Simulation summary

FePtO3 [Cmmm] by DFT (r2SCAN) => average volume per atom 10.9 Å^3/atom
Mn2HfTeO8 [Cmmm], no spin by mBEEF => average volume per atom 10.6 Å^3/atom
Hf5TaVC3 [P3m1] by MACE-MPA-0 (machine-learned potential) => average volume per atom 16.2 Å^3/atom
L12 AuCu3 [Pm-3m] by OFR2 => average volume per atom 12.8 Å^3/atom; vs measured: volume = 13.08 Å³/atom (diffraction)